Computed values

Pt2Al3 [P-3m1, #164]
functional: r2SCAN meta-GGA
formation energy: -1.08 eV/atom
experimental value: formation enthalpy = -475 kJ/mol, or -0.9846 eV/atom (quoted from the de Boer and Pretorius compilations)